Calculations on a neutral Zr monovacancy (site 1 of 2) in trigonal HfZr2TaN4 (P3m1) (supercell of 32 atoms) with PBEsol yield a density of states within about 0.4 eV of the Fermi level of 0.236 states/eV per atom.
With PET-MAD-S 1.6 (machine-learned potential), we obtain for L12 TaRh3 (Pm-3m) a volume of 14.5 Å³ per atom. When it is measured, the volume is 14.38 Å³/atom (diffraction).
Calculations on tetragonal NpAsS(100) surface (P4/nmm) (3.8 Å thick film) with PBEsol yield a surface energy of 1.08 J/m².
Calculations on a thin (001)-oriented layer of Ag2Cu3Al (slab thickness of about 13 Å, indexed in the ordered cell, Ag atoms nearest the surface replaced with Co) with PBEsol yield a mean distance to the nearest neighbour of 2.494 Å, a height between the outermost atoms of 10.55 Å and a distance from a replaced site to the nearest atom of the rest of the film of 2.417 Å.
Calculations on In3AlGa2As3Sb3 (P31m) with PBEsol yield an energy of formation of -0.16 eV per atom.
With SCAN+rVV10, we obtain for hexagonal Zr12Al5InN6 (P-62m) (remark: doubtful: it includes the strain energy of another functional's geometry) an energy of formation of -1.28 eV per atom.
With HSE06, we obtain for a neutral Ga monovacancy (site 1 of 3) in triclinic Sr3Ga3N5 (P-1) (44-atom supercell, elemental reference states) a defect formation energy of 5.70 eV.
With r2SCAN, we obtain for P substituting for C in Sc3InC (R-3m) (1 in 7) a lattice constant a of 6.493 Å, a lattice constant c of 7.952 Å, a mean distance from the doped site to its 6 nearest neighbours of 2.463 Å and a change in volume per atom of 3.236 %.
With BEEF-vdW, we obtain for orthorhombic Bi2InSbTe6(010) surface (Imm2) (6.3 Å thick film) a work function of 4.30 eV.
Calculations on the (010) surface of CaNi2P4 (Fddd) (6.9 Å film) with HSE06 yield a density of states within about 0.2 eV of the Fermi level of 0.317 states/eV per atom.
Calculations on monoclinic Rb2ZrCl2I4 (C2/m) with PBEsol yield a calculated smallest direct gap of 1.943 eV.
With r2SCAN, we obtain for orthorhombic In2TeMoO8(010) surface (Cmmm) (10.4 Å thick film) an ionization potential of 5.46 eV.
Calculations on tetragonal Ti4ZnGe7 (I-4m2) with PBEsol yield an elastic constant C33 of 197.3 GPa, an elastic constant C44 of 86.81 GPa and a Poisson's ratio (Hill average) of 0.213.
With SOGGA, we obtain for rhombohedral Ta4Nb3C7 (R-3m) a density of states within about 0.4 eV of the Fermi level of 0.339 states/eV per atom.
Calculations on Te on the Se site (site 1 of 3) in monoclinic Nb2W2S5Se3 (Pm) (1-in-6 replacement) with r2SCAN+D3(BJ)-ATM yield a density of states within about 0.4 eV of the Fermi level of 0.467 states/eV per atom.
With PBEsol, we obtain for Co5Pd2 (C2/m) a longitudinal speed of sound in a polycrystal of 5.795 km/s, a transverse speed of sound in a polycrystal of 2.969 km/s and an elastic Debye temperature of 435.4 K.